Calculated properties

At the r2SCAN+rVV10 level, alpha-Zn2V2O7 in C2/c shows a mean atomic volume of 12.8 Å³/atom. In experiments on Zn2V2O7 (C2/m), the volume is 12.71 Å³/atom (diffraction).
According to DFT (r2SCAN), AlB2-type MnB2 in P6/mmm has a mean atomic volume of 7.9 Å³/atom. When it is measured, the volume is 7.92 Å³/atom (diffraction).
According to DFT (r2SCAN), TiFeRhGe in F4̄3m, No. 216 has a ΔE_f of -0.53 eV atom⁻¹.
At the DFT-PBEsol level, CrBiSe2 in R-3m (on the lattice of CrBiS2) shows a net magnetic moment μ of 0.00 μB/atom.
At the DFT (r2SCAN) level, Fe2Ni9Pb in P4/mmm shows a stiffness matrix element C13 of 147.4 GPa, a stiffness matrix element C33 of 256.6 GPa, a stiffness matrix element C44 of 104.7 GPa, a largest local magnetic moment (spin contribution) of 3.247 Bohr magnetons, a Voigt-Reuss-Hill Poisson ratio ν_VRH of 0.301 and a polycrystalline longitudinal sound velocity of 5.506 km s⁻¹.
At the GFN1-xTB (tight binding) level, Ti4N3 in I4/mmm (at 7.5 GPa) shows a mean atomic volume of 10.2 Å³/atom.
According to DFT (r2SCAN), Hf3Ti3CoSeS in P-6 has a theoretical density of 9.598 g/cc, a mean nearest-neighbour distance of 2.569 Å, an a of 7.032 Å, a lattice parameter c of 3.430 Å and a mean distance between the hafnium site and the 11 closest atoms of 2.906 Å.
At the HISS+SOC level, W₃Si₂ in P4/mbm, No. 127 (under biaxial strain of -2% in the (001) plane) shows a mean atomic volume of 13.8 Å³/atom.
At the vdW-DF-C09 level, ZnHgSSe in P3m1, No. 156 (-4.5% biaxial strain parallel to (101̄0), zero out-of-plane strain) shows an energy relative to the unstrained structure of 46.24 meV/atom and a mean in-plane normal stress in the tension-positive convention of -6.580 GPa.
According to DFT-PBEsol, PtPdSb4 in P4/mmm has a mean atomic volume of 23.3 Å³/atom.
At the hybrid DFT (HSE06) level, Fe₃Co₃Ni in I4mm, No. 107 (under biaxial strain of +1.2% in the (110) plane) shows a net magnetic moment μ of 2.18 μB/atom.
According to WC, InGa6Sb3As4 in R3m has a calculated E_g of 0.00 eV.
At the WC level, HfTaSi in P-62m (on the lattice of HfMoSi) shows a density of states N(E) averaged over approximately E_F ± 0.2 eV of 0.880 states/eV per atom.
At the DFT-PBEsol level, WO₃ (tungsten(VI) oxide) in P6/mmm, No. 191 shows a reflectivity R(λ = 589 nm) of 30.83 %, a refractive index at a wavelength of 589 nm of 3.279, an imaginary part of the refractive index at 589 nm of 0.808, a refractive index at a wavelength of 193 nm of 1.708 and an imaginary part of the refractive index at 193 nm of 1.044. Measurements on WO3 (P21/c) find a refractive index of 2.5 (single crystal, 298 K, mean of principal indices, modified Chaulnes method).
According to vdW-DF-C09, β-tin monosulfide in Cmcm, No. 63 has a calculated smallest valence-to-conduction band gap at the same k-point of 0.457 eV. Experimentally, SnS (orthorhombic, Pnma) has a smallest direct gap of 1.3 eV.
According to r2SCAN+D4, In₃AlP₄ in R3̄m, No. 166 (+3% strain applied along the [0001] axis) (remark: doubtful) has a density of states N(E) averaged over approximately E_F ± 0.2 eV of 0.457 states/eV per atom.